Computed values

Task: estimate the DFT (LDA) result for zinc-blende CdS [F-43m].
Answer: atomic volume 24 A^3/atom
Experiment gives it a volume of 24.81 Å³/atom (diffraction).

Q: What does DFT (LDA) give for tetragonal Pt2CuAl [No. 123] (+1.2% uniaxial strain along [001])?
A: The atomic volume is 13 A^3/atom.

Task: estimate the DFT-r2SCAN result for B1 lanthanum monoarsenide.
Answer: atomic volume 30 A^3/atom
In the lab, it shows a volume of 29.09 Å³/atom (diffraction).

Task: estimate the DFT-PBE result for L11 CoPt.
Answer: atomic volume 14 A^3/atom
As measured, CoPt (P4/mmm) has a volume of 13.34 Å³/atom (diffraction).

Task: estimate the DFT-PBE result for FeB-type titanium monosilicide [No. 62] (+1% uniaxial strain along [001]).
Answer: atomic volume 15 A^3/atom

Task: estimate the DFT-PBEsol result for trigonal ordered AlAs0.75Sb0.25 [No. 156].
Answer: atomic volume 24 A^3/atom

Q: What does DFT-r2SCAN give for trigonal Ag2In3 [No. 164]?
A: The atomic volume is 23 A^3/atom.

Q: What does DFT-PBE give for CoF3 [Pm-3m]?
A: The atomic volume is 14 A^3/atom.
As measured, CoF3 (R-3c) has a volume of 12.09 Å³/atom (diffraction).

Q: What does PET-MAD-S 1.6 (machine-learned potential) give for rhombohedral ordered Hf0.5Zr0.5C [No. 166]?
A: The atomic volume is 13 A^3/atom.

Q: What does DFT-PBE give for orthorhombic ScPb2AsO6 [No. 44]?
A: The atomic volume is 13 A^3/atom.

Q: What does PET-MAD-S 1.6 (machine-learned potential) give for rhombohedral Zn3InAlO6 [No. 160] (-1% uniaxial strain along [0001])?
A: The atomic volume is 11 A^3/atom.

Q: What does MACE-MPA-0 (machine-learned potential) give for tetragonal PbSiC2 [No. 115]?
A: The atomic volume is 14 A^3/atom.